Computed values

Formula; Symmetry; System; observed; Method; Volume [Å³/atom]
InGe2Te3; P-3m1; -; -; LDA; 26.6
Ba2TaSnO6; P4/mmm; -; -; HSE06; 14.5
tetragonal barium peroxide; -; -0.75% uniaxial strain along [001]; unstrained BaO2 (I4/mmm): volume = 16.52 Å³/atom (diffraction); MACE-MPA-0 (machine-learned potential); 17.3
Cd3Be3Se4Te2; P3m1; -; -; PET-MAD-S 1.6 (machine-learned potential); 24.6
Co2NiPt3Cu6; C2/m; -; -; r2SCAN; 12.6
Hf2CSb; P63/mmc; -; -; r2SCAN; 17.3
Ga2AlP2As; I-4m2; at 4 GPa; -; WC; 20.5
WC-type ruthenium monoboride; -; -; -; PET-OMAD-S (machine-learned potential); 9.9
MgCuGa; P-62m; -; -; optB86b-vdW; 16.1
HgZn3S3Te; R3m; -; -; PET-MAD-S 1.6+D3(BJ) (machine-learned potential); 22.6
Ba2TiNbO6; Fm-3m; at 4 GPa; -; PBEsol; 12.7
HfIrPtNi; Pmmm; -; -; rMS-RPBEl; 14.6
Ba2SrMn2O8; R-3m; -; -; HSE06; 15.1
TaO; R-3m; at 16 GPa; TaO (Fm-3m) at ambient pressure: volume = 10.50 Å³/atom (diffraction); PBEsol; 10.3
SrYCuSe3; Cmcm; -; -; PBEsol; 23.5
In2Ga2PAs3; P3m1; at 4 GPa; -; HSE06; 23.7
half-Heusler TiPtGe; F-43m; +3% biaxial strain in the (110) plane; -; r2SCAN; 18.1
Hg6S4SeTe; P3m1; -; -; PBEsol; 27.3
CaMgPd2O6; Amm2; -; -; r²SCAN+D3(BJ); 10.5
Mg2In2Se5; P-3m1; -; -; r²SCAN+D3(BJ); 25.4
ZrCu2Ga; Fm-3m; -; -; rMS-RPBEl; 14.9
Ga2S3; R-3c; -; Ga2S3 (Cc): volume = 21.34 Å³/atom (294 K, diffraction); CAM-B3LYP; 18.3
Sr2RhAuN; P4/mmm; -; -; r²SCAN+SOC; 21.9
Nb3Zn; Pm-3m; -; -; PBEsol; 16.6
Sr3Ca3Pt3Ag2Au; C2; -1.2% biaxial strain in the (100) plane; -; HSE06; 26.4
K3BiSe4; Cmmm; -; -; r2SCAN; 31.9
TaVGe; Imma; -; -; r2SCAN; 15.0
HfTiPd2W2; Imm2; +1.5% uniaxial strain along [010]; -; PBEsol; 16.8
CsLi2Cl3; P-4m2; -; -; HISS+SOC; 25.1
ZrAl2Ge; I4/mmm; -; -; PET-OMAD-S (machine-learned potential); 17.1
Ta3W; Immm; -; -; TM; 17.3
mercuric telluride; F-43m; +1.5% biaxial strain in the (110) plane; unstrained HgTe (F-43m): volume = 33.85 Å³/atom (diffraction); vdW-DF3-opt2; 36.5